In experiments on LaCoO3 (Pm-3m), the volume is 11.15 Å³/atom (diffraction). According to DFT (r2SCAN), LaCoO3 (R-3c) has a cell volume per atom of 11.0 Å3/atom. According to DFT (r2SCAN), orthorhombic Hf<sub>3</sub>PO (Cmcm, #63) has a cell volume per atom of 15.4 Å3/atom. According to r2SCAN+rVV10, monoclinic MoTi<sub>2</sub>SeTe<sub>5</sub> (Cm, #8) has a cell volume per atom of 26.0 Å3/atom. According to WC, cubic NiAgAs (nickel silver arsenide) (F-43m, #216) has a cell volume per atom of 16.1 Å3/atom. At the DFT (PBEsol) level, monoclinic AlKSeTe (P2<sub>1</sub>, #4) shows a cell volume per atom of 31.4 Å3/atom. At the DFT (r2SCAN) level, triclinic ordered PtSe<sub>0.125</sub>S<sub>0.875</sub> (P1, #1) (uniaxial [010] strain of -0.8%) shows a cell volume per atom of 17.5 Å3/atom. At the rev-vdW-DF2 level, trigonal SnHf<sub>2</sub>S<sub>5</sub>Se (P3m1, #156) (biaxially strained by +1.5% in the (0001) plane) shows a cell volume per atom of 23.3 Å3/atom. According to DFT (PBEsol), monoclinic Sc<sub>2</sub>ZrTaN<sub>4</sub> (scandium zirconium tantalum nitride) (P2/m, #10) (uniaxial [001] strain of +1.5%) has a cell volume per atom of 11.1 Å3/atom. According to DFT (PBEsol), orthorhombic BAlN<sub>2</sub> (Pca2<sub>1</sub>, #29) (biaxially strained by -1.5% in the (001) plane) has a cell volume per atom of 7.7 Å3/atom. Experimentally, MnSi (P213) has a volume of 11.82 Å³/atom (diffraction). At the r2SCAN+rVV10 level, B20 MnSi (P213) shows a cell volume per atom of 11.8 Å3/atom. At the MACE-MPA-0 (machine-learned potential) level, monoclinic CuSr<sub>2</sub>N<sub>2</sub>O<sub>8</sub> (C2/m, #12) shows a cell volume per atom of 13.8 Å3/atom. At the PET-OMat-S (machine-learned potential) level, orthorhombic Zn<sub>4</sub>HgS<sub>3</sub>Se<sub>2</sub> (Imm2, #44) shows a cell volume per atom of 22.8 Å3/atom.